Simulation summary

lanthanum molybdenum sulfide (La₂Mo₃S₁₂) (#113) | DFT (r2SCAN) | volume per atom: 32 A^3/atom
Zn₁₅SnGe₈Si₈As₃₂ (#81) | r2SCANh | volume per atom: 22 A^3/atom
Cs₂Y₆Ge₅Se₇ (#1) | DFT (r2SCAN) | volume per atom: 30 A^3/atom
Sc5SiSe4 (I4/m) | r2SCAN+rVV10 | volume per atom: 20 A^3/atom
Hf₂ZrC₂N (#194) | DFT (r2SCAN) | volume per atom: 12 A^3/atom
erbium nickel boride (ErNi₄B) (#191) | DFT (r2SCAN) | volume per atom: 12 A^3/atom
magnesium indium chromium nitride (Mg₃In₂₈CrN₃₂) (#156) | DFT (r2SCAN) | volume per atom: 15 A^3/atom
palladium tantalum telluride (PdTa₄Te₄) (#55) | rev-vdW-DF2 | volume per atom: 26 A^3/atom
vanadium oxide (VO₂) (#74) | r2SCAN+U | volume per atom: 11 A^3/atom [expt.: VO2 (P21/c): volume 9.79 Å³/atom (diffraction)]
Zr5Cd4SnB8 (P3m1) | DFT (r2SCAN) | volume per atom: 14 A^3/atom
K3NaSn2Se (Fd-3m) | r2SCAN+rVV10 | volume per atom: 37 A^3/atom
cesium zirconium sulfide (CsZr₁₄S₁₂) (#65) | DFT (r2SCAN) | volume per atom: 21 A^3/atom
Tm3Ni6Si2 (Im-3m) | DFT (r2SCAN) | volume per atom: 15 A^3/atom
lanthanum nitride (LaN₄) (#141) | r2SCAN+rVV10 | volume per atom: 19 A^3/atom
beryllium nickel selenide (Be₁₁NiSe₁₂) (#43) | r2SCANh | volume per atom: 16 A^3/atom
Ag₁₅BiAl₈B₈Se₃₂ (#81) | r2SCANh | volume per atom: 22 A^3/atom